Calculated properties

AlH₃ (R3̄c) by r2SCANh -> computed band gap 3.40 eV; vs experiment: optical gap 3.72 eV (powder, UV-vis diffuse reflectance absorption edge)